Calculations on cubic Co₃NiMn₄ (#229) with PET-OMat-S (machine-learned potential) yield an atomic volume of 12 Å^3/atom. Calculations on trigonal RuRhCoAl (#156) with r²SCAN+rVV10 yield an atomic volume of 13 Å^3/atom. Experiment gives Ga (Cmcm) a volume of 18.63 Å³/atom (220 K, diffraction). Calculations on Ga-III (I4/mmm) with r²SCAN+D3(BJ) yield an atomic volume of 17 Å^3/atom. With r2SCAN meta-GGA, we obtain for monoclinic Sc₄Ta₃NbO₁₆ (#5) an atomic volume of 12 Å^3/atom. When SrSb2O6 (P-31m) is measured, the volume is 14.35 Å³/atom (294 K, diffraction). Calculations on monoclinic SrSb₂O₆ (#12) with r2SCAN meta-GGA yield an atomic volume of 15 Å^3/atom. Calculations on cubic Ba₃RaTe₄ (#221) with HSEsol+SOC yield an atomic volume of 43 Å^3/atom. Experimentally, MgVO3 (Cmmm) has a volume of 13.88 Å³/atom (diffraction). With DFT (PBEsol), we obtain for orthorhombic MgVO₃ (#63) an atomic volume of 14 Å^3/atom. Calculations on tetragonal Sc₅PSe₄ (#87) with DFT (PBEsol) yield an atomic volume of 19 Å^3/atom. With DFT (PBEsol), we obtain for triclinic CuAgCdGeSTe₃ (#1) an atomic volume of 27 Å^3/atom. Calculations on MgLaSn (I4/mmm) with r²SCAN+SOC yield an atomic volume of 29 Å^3/atom. With r²SCAN+D3(BJ), we obtain for tetragonal NbMo₈ (#139) an atomic volume of 16 Å^3/atom. With DFT (PBEsol), we obtain for orthorhombic InRuGa (#63) an atomic volume of 16 Å^3/atom.